Calculated properties

When rock-salt RbCl(001) (16.4-Å-thick slab) is calculated with HSE06, the calculated minimum direct band gap is 6.007 eV. In experiments on bulk RbCl (Fm-3m), the band gap is 8.5 eV.
We ran PBE on Nb8As3P5 (Cm) and found that its DOS within ~0.4 eV of EF is 0.286 states/eV per atom.
We ran PBE on the (100) facet of zirconium titanium oxide (ZrTiO4) (Pmma) (7.8-Å-thick slab) and found that its surface energy per unit area is 0.70 J m⁻².
We ran revPBE+D3 on a freestanding sheet of indium aluminum sulfide (InAlS3) (Cm) (1L) and found that its calculated band-gap energy is 1.41 eV.
When rock-salt ZrN (Fm-3m) is calculated with rev-vdW-DF2, the DOS within ~0.2 eV of EF is 0.328 states/eV per atom and the Fermi velocity averaged over the Fermi surface is 10.34 10⁵ m/s.
We ran PBE+D3(BJ) on a sheet of Pt2SSe3 (P2/m) (2 layers) and found that its WF is 4.64 eV.
When chalcopyrite CuInSe2(110) (4.2-Å-thick slab) is calculated with PBEsol (remark: doubtful: it includes the strain energy of another functional's geometry), the surface energy per unit area is 0.36 J m⁻².
When the (110) facet of magnesium oxide (MgO) (6.0-Å-thick slab) is calculated with PBE, the calculated band-gap energy is 2.01 eV. When bulk MgO (Fm-3m) is measured, the band gap is 7.7 eV (approximate).